{"compound": "CaCdCl4", "system": "2D sheet, +3% uniaxial strain in its plane, at right angles to a shortest lattice vector, other dimensions held", "method": "PET-OMat-S (machine-learned potential)", "remark": "without LO-TO splitting", "highest-frequency Γ mode without LO–TO splitting [cm-1]": 256}
{"compound": "KBiO2", "space_group": "P4mm, no. 99", "method": "SevenNet-l3i5+D3(BJ) (machine-learned potential)", "remark": "doubtful: it relaxed to a cell whose proportions differ from the given one's by over 8%; without LO-TO splitting", "highest-frequency Γ mode without LO–TO splitting [cm-1]": 327}
{"compound": "ordered In0.5Al0.5P", "space_group": "P3m1, no. 156", "system": "on the lattice of GaAlP2", "method": "DFT (PBE)", "remark": "without LO-TO splitting", "highest-frequency Γ mode without LO–TO splitting [cm-1]": 467}
{"compound": "TiWAl2", "space_group": "Cmmm", "method": "MACE-MPA-0 (machine-learned potential)", "remark": "without LO-TO splitting", "highest-frequency Γ mode without LO–TO splitting [cm-1]": 292}
{"compound": "anatase-type SnO2", "space_group": "I41/amd", "system": "-1.5% biaxial strain in the (100) plane", "observed": "unstrained SnO2 (rutile, P42/mnm): highest zone-centre phonon = 776 cm⁻¹ (single crystal, B2g, Raman)", "method": "DFT (PBEsol)", "remark": "without LO-TO splitting", "highest-frequency Γ mode without LO–TO splitting [cm-1]": 770}
{"compound": "Co4Ge7Si", "space_group": "C2", "method": "PET-OMat-S (machine-learned potential)", "remark": "without LO-TO splitting", "highest-frequency Γ mode without LO–TO splitting [cm-1]": 290}
{"compound": "KScHf2O6", "space_group": "Amm2", "method": "MACE-MPA-0 (machine-learned potential)", "remark": "without LO-TO splitting", "highest-frequency Γ mode without LO–TO splitting [cm-1]": 782}
{"compound": "LuPtGa2", "space_group": "P4/mmm, no. 123", "method": "PET-OMat-S (machine-learned potential)", "remark": "without LO-TO splitting", "highest-frequency Γ mode without LO–TO splitting [cm-1]": 186}
{"compound": "w-BN", "space_group": "P63mc", "observed": "BN (hexagonal layered (h-BN), P63/mmc): highest zone-centre phonon = 1365 cm⁻¹ (powder, Raman spectroscopy)", "method": "DFT (PBEsol)", "remark": "without LO-TO splitting", "highest-frequency Γ mode without LO–TO splitting [cm-1]": 1116}
{"compound": "GeSi5", "space_group": "Imm2, no. 44", "system": "at 4 GPa", "method": "Tersoff (force field)", "remark": "without LO-TO splitting", "highest-frequency Γ mode without LO–TO splitting [cm-1]": 560}
{"compound": "AlOCl", "space_group": "Pmmn", "system": "-1% uniaxial strain along [100]", "method": "PBE+D3(BJ)", "remark": "without LO-TO splitting", "highest-frequency Γ mode without LO–TO splitting [cm-1]": 791}
{"compound": "YNiBi", "space_group": "F-43m, no. 216", "system": "on the lattice of YPdBi", "method": "DFT (PBE)", "remark": "without LO-TO splitting", "highest-frequency Γ mode without LO–TO splitting [cm-1]": 140}